First-principles data

With HSE06+D3, we obtain for Cl1 H1 Hg1 S2 Zn1 (P2$_{1}$/m) a theoretical band gap of 2.62 eV.
Calculations on the (110) surface of lambda-Ta2O5 (Pbam) with r2SCAN yield a surface energy of 0.79 J/m².
Calculations on the (102) face of Bi4 Pb3 Pd3 (Fmmm) with r2SCAN+rVV10 yield a surface energy of 0.60 J/m².
With DD-r2SCANH with spin-orbit coupling, we obtain for ordered Sn$_{0.5}$Ge$_{0.5}$I$_{2}$ (P2/m) an excess of the least direct gap over the band gap by DD-r2SCANH of 0.16 eV.
Calculations on KNi2Al2SbSi2O12 (C2) with r2SCAN+U yield a shear modulus of 34 GPa and a Young's modulus of 87 GPa.
Calculations on Nb1 Te4 Ti1 (C2/m) (without spin polarization) with r2SCAN+D4 yield a density of 6.53 g/cm³ and a states at Fermi level of 0.382 per eV per atom.
Calculations on the (211) face of Ba1 Fe1 O4 (Pnma) with r2SCAN yield a surface energy of 0.44 J/m².
Calculations on Ag1 Au3 O8 Sc4 (P6$_{3}$/mmc) with r2SCAN yield a density of 7.58 g/cm³, an energy above competing phases of 10 meV/atom and a cohesive energy of 5.69 eV/atom.
With r2SCAN, we obtain for the (110) face of Mg23 Sc8 Sr1 (P4/mmm) a surface energy of 0.96 J/m².
Calculations on Li1 Mg1 Se3 Y1 (C2/m) with r2SCAN+rVV10 yield a theoretical least direct gap of 2.56 eV.
With r2SCAN+rVV10, we obtain for Ca1 Sb1 Zr1 (I4/mmm) a magnetic moment of 0.00 μB per atom.
Calculations on Al6 Ge1 Mg1 N8 (P2$_{1}$) with HSEsol yield a volume of 10.5 Å³ per atom.
With HSE06, we obtain for Cu2 S1 Se2 Si1 (Cmc2$_{1}$) a theoretical band gap of 1.90 eV.
With r2SCAN+rVV10, we obtain for Al4 Cs1 Cu1 Ge4 S12 Zn1 (I$\bar{4}$) a volume of 22.4 Å³ per atom.
Calculations on Li1 Mg2 N4 Sc1 Sr2 (P2$_{1}$) with HSE06 yield a theoretical least direct gap of 2.89 eV and a theoretical band gap with spin-orbit coupling of 2.77 eV.
When Lu2 O7 Si2 (C2/m) is measured, the optical gap is 7.15 eV (10 K, exciton peak in synchrotron VUV luminescence excitation). With HSE06, we obtain for Lu2 O7 Si2 (P4$_{1}$2$_{1}$2) a theoretical band gap of 7.00 eV.
When BiSBr (Pnma) is measured, the volume is 26.00 Å³/atom (diffraction). Calculations on BiSBr (P-3m1) with rev-vdW-DF2 yield a volume of 29.8 Å³ per atom.
Experiment gives SrTa2O6 (orthorhombic, Pnma) a band gap of 4.4 eV. Calculations on SrTa2O6 (P4/m) with HSE06 yield a theoretical least direct gap of 4.22 eV, a density of 7.46 g/cm³ and an energy above competing phases of 48 meV/atom.
With r2SCAN, we obtain for a V$_\text{O}^{0}$ center in Bi1 O6 Sc1 Sr2 (P2$_{1}$/c) (oxygen-rich environment) a formation energy of 2.75 eV.
With r2SCAN, we obtain for Ga1 Lu2 Si2 (P4/mbm) a shear modulus of 56 GPa and a Young's modulus of 139 GPa.
Calculations on Al1 B2 In1 O6 (R$\bar{3}$) with r2SCAN yield a shear modulus of 107 GPa and a Young's modulus of 272 GPa.
With DD-r2SCANH with spin-orbit coupling, we obtain for B2 Ba1 F1 H1 O8 Si2 (P1) a theoretical band gap of 8.22 eV.
With r2SCAN+U, we obtain for Be1 Hf1 Mn1 O4 (Pnma) a shear modulus of 70 GPa and a Young's modulus of 180 GPa.
Calculations on Be1 O9 Si4 (C2) with HSEsol yield a formation energy of -2.97 eV per atom.
With r2SCAN+rVV10, we obtain for the (001) face of ordered SnTe$_{0.5}$Se$_{0.5}$ (Pmc2$_{1}$) a surface energy of 0.27 J/m².
Calculations on the (112) surface of Rb2BrClF8 (Immm) with r2SCAN yield a surface energy of 0.15 J/m².
Calculations on CsPaO3 (P63/mmc) with r2SCAN yield a shear modulus of 38 GPa and a Young's modulus of 102 GPa.
In the lab, V2O5(H2O)3 (navajoite) shows a density of 2.56 g/cm³. With r2SCAN+D4, we obtain for VO$_{2}$(OH)·H$_{2}$O (Pc) a density of 2.99 g/cm³.
With r2SCAN, we obtain for N4 Si1 Sn1 Sr2 (I$\bar{4}$) a density of 5.23 g/cm³, an energy above competing phases of 53 meV/atom and a cohesive energy of 4.72 eV/atom.
Calculations on Na2Si4O9 (C2/m) with HSE06 yield a theoretical least direct gap of 6.45 eV.
With r2SCAN+rVV10, we obtain for GeSiS3 (P21/c) a bulk modulus of 21 GPa.
With HSE06+D3, we obtain for Sr19In2Sn19O40 (P1) a theoretical band gap with spin-orbit coupling of 1.34 eV, a density of 5.26 g/cm³ and an energy above competing phases of 187 meV/atom.